Within PBE, OsRuAs$_4$ (space group P2/m, monoclinic) is found to have a bulk modulus B$_0$ of 158 GPa.
ordered In$_{0.2}$Ga$_{0.8}$P (space group I$\bar{4}$, tetragonal) was studied in MACE-MPA-0 (machine-learned potential), where its volume per atom equals 22.0 Å^3/atom.
Within HSE06, ordered Si$_{0.5}$Ge$_{0.5}$ (space group P3m1, trigonal) is found to have a calculated minimum vertical band gap of 1.564 eV.
Cs2AgSbI6 (space group P4/mmm) (-2.25% uniaxial strain along [110], other dimensions held) was studied in LDA, where its calculated band gap E$_g$ equals 0.00 eV.
zirconium monosilicide (space group P6$_3$/mmc, hexagonal) ((0001) in-plane biaxial strain of -0.8%) was studied in PBEsol, where its E$_{strain}$ equals 1.157 meV atom⁻¹ and its half-trace of the in-plane stress tensor (compression negative) equals -1.046 GPa.
Within PBE, SnSi$_2$ (space group P6/mmm, hexagonal) is found to have a volume per atom of 20.3 Å^3/atom.
Experiment gives LiH (Fm-3m) a volume of 8.16 Å³/atom (diffraction). Within PBE+D2, lithium hydride (space group Fm$\bar{3}$m, cubic) is found to have a volume per atom of 7.0 Å^3/atom.
A 2D slab of ordered W$_{0.75}$Mo$_{0.25}$S$_2$ (uniaxially strained in-plane by +2%, normal to a shortest lattice vector) was studied in PBEsol, where its mean nearest-neighbour (NN) spacing equals 2.397 Å, its height difference Δz between the highest and lowest atoms equals 3.114 Å, its shortest bond length from Mo to its first coordination sphere equals 2.397 Å, its distance from Mo to its farthest first-shell neighbor equals 2.415 Å and its transverse in-plane strain ε$_{trans}$ equals -0.396 %.